Simulation summary

ilmenite TiCoO<sub>3</sub> by HSE06+D3 (remark: D3 may have made this false) → highest vibrational frequency at Γ including longitudinal-transverse optical splitting 790 cm^-1
Zr<sub>5</sub>Ge<sub>3</sub> (P6<sub>3</sub>/mcm) by revPBE → ΔH<sub>f</sub> -0.79 eV atom⁻¹
A15 GaMo<sub>3</sub> (Pm-3n) by r²SCAN → energy of cohesion 5.11 eV atom⁻¹
monoclinic double perovskite NbInSr<sub>2</sub>O<sub>6</sub> by r²SCAN → static dielectric constant 24.7; vs observed: NbInSr2O6 (phase not stated): static permittivity 26 (ceramic, microwave frequency)
orthorhombic SiSe<sub>2</sub> (Ibam) by BLYP (remark: it relaxed far from the starting structure) → volume 105.5 Å^3/atom; vs observed: volume 28.28 Å³/atom (diffraction)
V<sub>4</sub>AlS<sub>8</sub> (F-43m) by r²SCAN → ΔH<sub>f</sub> -1.22 eV atom⁻¹
KCl by RPBE → highest vibrational frequency at Γ including longitudinal-transverse optical splitting 183 cm^-1, Γ-point LO phonon wavenumber 183 cm^-1; vs observed: zone-centre LO phonon 205 cm⁻¹
orthorhombic perovskite FeSmO<sub>3</sub> by optB86b-vdW → volume 11.6 Å^3/atom; vs observed: volume 11.63 Å³/atom (diffraction)
haydeeite (Cu<sub>3</sub>MgO<sub>6</sub>H<sub>6</sub>Cl<sub>2</sub>) by r²SCAN0 → theoretical minimum vertical gap between the valence and conduction bands 5.50 eV
Laves phase CsBi2 (Fd-3m) by B3LYP → cell length a 10.012 angstrom; vs observed: a = 9.746 Å (C15)
zinc-blende BeS (F-43m) by r²SCAN0 → volume 14.3 Å^3/atom
Cs<sub>2</sub>ZnGe<sub>3</sub>Te<sub>8</sub> (P2<sub>1</sub>2<sub>1</sub>2<sub>1</sub>, orthorhombic) by HSE06+D3 → volume 33.9 Å^3/atom; vs observed: volume 35.86 Å³/atom (293 K, diffraction)
orthorhombic GaLiSe<sub>2</sub>, r2SCAN-optimized structure by HSE06 with spin-orbit coupling → theoretical band-gap energy 3.09 eV; vs observed: band gap 3.65 eV (single crystal, 298 K)
monoclinic CuO (C2/c) by PBE+D3 → Cu spin moment 0.00 μ_B; vs observed: ordered moment 0.65 μB (for Cu)
cubic SrCl<sub>2</sub> by HSE06+D3 → ε<sub>inf</sub> 2.78; vs observed: electronic permittivity 2.72 (fluorite, low temperature)
Nb<sub>3</sub>Br<sub>8</sub> (R-3m) by B3LYP (remark: it relaxed far from the starting structure) → theoretical minimum vertical gap between the valence and conduction bands 1.64 eV; vs observed: optical gap 0.37 eV (layer-dimerized low-temperature phase, single crystal, FTIR transmission spectroscopy)